Calculated properties

With r2SCAN meta-GGA, we obtain for Au3 Co3 Cu1 In3 (P3m1, #156) a magnetic moment of 0.43 μB/atom. With SCAN+rVV10, we obtain for Al1 Cu1 Fe1 (P4/nmm, #129) (++−− spin pattern) a magnetic moment of 0.00 μB/atom. Calculations on Sc2MnAg (P4/mmm) with TM yield a magnetic moment of 0.26 μB/atom. With PBEsol+SOC, we obtain for CsK2Cr3Te6 (C2/m) (spins ferromagnetic) a magnetic moment of 0.75 μB/atom. Calculations on Cr1 Cu1 Pt6 (Fm-3m, #225) (at 6 GPa) with r2SCAN meta-GGA yield a magnetic moment of 0.35 μB/atom. With HSE06 hybrid DFT, we obtain for Au2 Ge2 Np1 (I4/mmm, #139) (remark: not the ground state; doubtful: the cells may be in different spin or electronic states, so their differences needn't come from the stated change) a magnetic moment of 0.82 μB/atom. With GGA-PBEsol, we obtain for O12 Re1 U3 (Im-3m, #229) a magnetic moment of 0.05 μB/atom. With r2SCAN meta-GGA, we obtain for Al1 Cr1 F6 (P4/mmm, #123) (↑↑↓) a magnetic moment of 0.12 μB/atom. Calculations on Fe2Al (P-3m1) with LDA+SOC yield a magnetic moment of 1.36 μB/atom. With r2SCAN meta-GGA, we obtain for H1 I1 Mn1 O1 (Pmc2_1, #26) ((010) plane strained biaxially by -3%) a magnetic moment of 0.00 μB/atom. With GGA-PBEsol, we obtain for Co1 Ni1 (R-3m, #166) a magnetic moment of 1.12 μB/atom. When Co1 Ni1 (Fm-3m) is measured, the saturation moment per atom is 1.2 μB (extrapolated to 0 K and infinite field, magnetic induction). With HSE12s, we obtain for F6 Mo1 V1 (R-3, #148) a magnetic moment of 0.62 μB/atom. With HSE06 hybrid DFT, we obtain for Br1 Cr1 S1 (Pmmn, #59) (fixed CrSCl cell) a magnetic moment of 1.00 μB/atom. Experimentally, unstrained Br1 Cr1 S1 (orthorhombic layered van der Waals, Pmmn) has a saturation moment per atom of 0.9167 μB (single crystal, in a saturating field, magnetization). With GGA-PBEsol, we obtain for Fe4 Mn1 Ti1 (F-43m, #216) (shear strain of +2.25% between the [001] and [110] directions) a magnetic moment of 1.60 μB/atom. With GGA-PBEsol, we obtain for F6 Ti1 Y1 (Fm-3m, #225) ((110) plane strained biaxially by +0.5%) a magnetic moment of 0.12 μB/atom. With GGA-PBEsol, we obtain for Co2 Pt3 (C2/m, #12) (fixed Co2Ni3 cell) a magnetic moment of 0.56 μB/atom. With rev-vdW-DF2, we obtain for Au1 Cr2 Ni1 (P4/mmm, #123) a magnetic moment of 0.00 μB/atom. Calculations on Fe6MnGe (P4/mmm) with r2SCAN meta-GGA yield a magnetic moment of 2.13 μB/atom. With r2SCAN meta-GGA, we obtain for MnPd8 (I4/mmm) (spins alternating (001) planes) a magnetic moment of 0.00 μB/atom. Calculations on WTi2O6 (P-31m) with TM yield a magnetic moment of 0.21 μB/atom. With DFT-LDA, we obtain for Au1 Cr1 S2 (P2/c, #13) (remark: not the ground state) a magnetic moment of 0.75 μB/atom. Calculations on Fe1 La1 O3 (R-3c, #167) with SOGGA yield a magnetic moment of 0.57 μB/atom. Experimentally, Fe1 La1 O3 (orthorhombic perovskite, Pnma) has a saturation moment per atom of 0.0088 μB (single crystal, in a saturating field, weak ferromagnetic moment of canted antiferromagnet). With AM05+SOC, we obtain for Hg3 Mn1 Se4 (P-43m, #215) a magnetic moment of 0.62 μB/atom. With PBEsol+SOC, we obtain for Al4 Co3 Fe1 (P4/mmm, #123) a magnetic moment of 0.03 μB/atom. With revTPSS, we obtain for Cd1 Co1 Mn1 Si1 (P4mm, #99) ((100) plane strained biaxially by +3.6%) a magnetic moment of 0.67 μB/atom. Calculations on C2 Fe1 Y1 (P4/nmm, #129) with HSE06 hybrid DFT yield a magnetic moment of 0.39 μB/atom. Calculations on Fe2 In3 (P-3m1, #164) with TASK yield a magnetic moment of 0.98 μB/atom. Calculations on TlCoCl3 (P63/mmc) (spins up-down-up-down) with MS-B86bl yield a magnetic moment of 0.00 μB/atom. With r2SCAN meta-GGA, we obtain for NbMn2Ga (Fm-3m) (spins ferromagnetic) a magnetic moment of 1.38 μB/atom. With GGA-PBEsol, we obtain for Fe2 Sn2 Zr1 (I4/mmm, #139) a magnetic moment of 1.02 μB/atom. With r2SCAN meta-GGA, we obtain for Fe1 Ga2 Mn1 Ni4 (P4/mmm, #123) (uniaxially strained by +3% along [001], zero transverse strain) a magnetic moment of 1.12 μB/atom. Calculations on Mn4P3 (C2/m) (at 3 GPa) with r2SCAN meta-GGA yield a magnetic moment of 1.39 μB/atom.